Within HSEsol, of the electrons alone, at long wavelengths, TlAu2ScCl6 [C2/m, #12] is found to have an optical anisotropy Δn of 0.192 and an optical refractive index of 1.757.
TcP [F-43m, #216] was studied in HSE06+D3, of the electrons alone, at long wavelengths, where its optical anisotropy Δn equals 0.000 and its optical refractive index equals 6.851.
Ti2Sn3O10 [Cmm2, #35] was studied in HSE06, of the electrons alone, at long wavelengths, where its optical anisotropy Δn equals 0.150 and its optical refractive index equals 2.144.
Within HSE06, on the structure from r2SCAN+U, of the electrons alone, at long wavelengths, gadolinium orthoferrite perovskite is found to have an optical anisotropy Δn of 0.041 and an optical refractive index of 2.263.
Within r2SCAN, of the electrons alone, at long wavelengths, SrB2O4 (strontium metaborate) [Pbcn, #60] is found to have an optical anisotropy Δn of 0.134 and an optical refractive index of 1.626. Measurements on SrB2O4 (Pbcn) find a refractive index of 1.65 (powder, at 589 nm, middle principal value, grain immersion).
ZnTa2O6 [Pbcn] was studied in r2SCANh, of the electrons alone, at long wavelengths, where its optical anisotropy Δn equals 0.058 and its optical refractive index equals 2.181.
Cs2PbF6 [P-3m1, #164] was studied in r2SCAN0, of the electrons alone, at long wavelengths, where its optical anisotropy Δn equals 0.023 and its optical refractive index equals 1.491.
Within HSE06, on the structure from r2SCAN+U, of the electrons alone, at long wavelengths, Na3CaFe2(PO4)3 [C2/c] is found to have an optical anisotropy Δn of 0.029 and an optical refractive index of 1.655.
Within HSEsol, of the electrons alone, at long wavelengths, SiB4Se4 [I-4] is found to have an optical anisotropy Δn of 0.044 and an optical refractive index of 2.871.
NaLuF4 [P4/nbm] was studied in r2SCAN, of the electrons alone, at long wavelengths, where its optical anisotropy Δn equals 0.063 and its optical refractive index equals 1.479.
double perovskite Ba2MgMoO6 was studied in r2SCAN+U, of the electrons alone, at long wavelengths, where its optical anisotropy Δn equals 0.000 and its optical refractive index equals 2.120.
ordered K0.5Na0.5NbO3 [R3, #146] was studied in r2SCAN, of the electrons alone, at long wavelengths, where its optical anisotropy Δn equals 0.092 and its optical refractive index equals 2.198. As measured, K0.5Na0.5NbO3 (alloy, Amm2) has a refractive index of 2.247 (film, at 670 nm, in the basal plane, 298 K, waveguide refractometry).
Within r2SCAN, of the electrons alone, at long wavelengths, BaZn3S4 [I-42m] is found to have an optical anisotropy Δn of 0.313 and an optical refractive index of 2.456.
LiVO3 [P21/c] was studied in r2SCAN, of the electrons alone, at long wavelengths, where its optical anisotropy Δn equals 0.167 and its optical refractive index equals 1.896.
Within r2SCAN, of the electrons alone, at long wavelengths, TlYO3 [Ibca, #73] is found to have an optical anisotropy Δn of 0.021 and an optical refractive index of 2.237.
InPaO3 [Pm-3m] was studied in HSE06, of the electrons alone, at long wavelengths, where its optical anisotropy Δn equals 0.000 and its optical refractive index equals 2.389.
Within HSE06, on the structure from r2SCAN+U+rVV10, of the electrons alone, at long wavelengths, Cu(BF4)F [C2/m, #12] is found to have an optical anisotropy Δn of 0.067 and an optical refractive index of 1.390.
perovskite-type rubidium niobate [Amm2, #38] was studied in r2SCAN, of the electrons alone, at long wavelengths, where its optical anisotropy Δn equals 0.239 and its optical refractive index equals 2.156.
LaSiN2F [C2221] was studied in r2SCANh, of the electrons alone, at long wavelengths, where its optical anisotropy Δn equals 0.113 and its optical refractive index equals 2.068.
YAH (yttrium orthoaluminate) was studied in r2SCAN, of the electrons alone, at long wavelengths, where its optical anisotropy Δn equals 0.048 and its optical refractive index equals 1.883. Experiment gives YAlO3 (Pnma) a size of the birefringence of 0.017 (single crystal, at 589 nm) and a refractive index of 1.95.
Within r2SCAN, of the electrons alone, at long wavelengths, LiCaAsO4 [P31c, #159] is found to have an optical anisotropy Δn of 0.019 and an optical refractive index of 1.697.
Within HSEsol, of the electrons alone, at long wavelengths, BaYHfN3 [C2/c, #15] is found to have an optical anisotropy Δn of 0.114 and an optical refractive index of 2.534.
Within r2SCAN, of the electrons alone, at long wavelengths, CaCdF4 [I41/amd] is found to have an optical anisotropy Δn of 0.002 and an optical refractive index of 1.550.
TlPaO3 [Pm-3m] was studied in r2SCANh, of the electrons alone, at long wavelengths, where its optical anisotropy Δn equals 0.000 and its optical refractive index equals 2.287.
ScAl2N3 [Pmn21, #31] was studied in r2SCAN, of the electrons alone, at long wavelengths, where its optical anisotropy Δn equals 0.134 and its optical refractive index equals 2.323.
Within HSE06, of the electrons alone, at long wavelengths, LiGeBO3 [P63] is found to have an optical anisotropy Δn of 0.145 and an optical refractive index of 1.632.
WO3 (tungsten(VI) oxide) [P21/c, #14] was studied in r2SCAN+U, of the electrons alone, at long wavelengths, where its optical anisotropy Δn equals 0.272 and its optical refractive index equals 2.297. Experimentally, WO3 (phase not stated) has a refractive index of 2 (at 2000 nm, thin-film databook value).
In2Po2O7 [Fd-3m, #227] was studied in r2SCANh, of the electrons alone, at long wavelengths, where its optical anisotropy Δn equals 0.000 and its optical refractive index equals 2.431.
Within r2SCAN, of the electrons alone, at long wavelengths, In7AlAs8 [F-43m] is found to have an optical anisotropy Δn of 0.000 and an optical refractive index of 3.460.
Within PBE0, of the electrons alone, at long wavelengths, BaZrTeO6 [P312, #149] is found to have an optical anisotropy Δn of 0.166 and an optical refractive index of 1.786.
Ga3BN4 [Cm, #8] was studied in HSE06, of the electrons alone, at long wavelengths, where its optical anisotropy Δn equals 0.044 and its optical refractive index equals 2.266.
Within r2SCANh, of the electrons alone, at long wavelengths, Li3Ta3OS2F12 [Cc, #9] is found to have an optical anisotropy Δn of 0.375 and an optical refractive index of 1.584.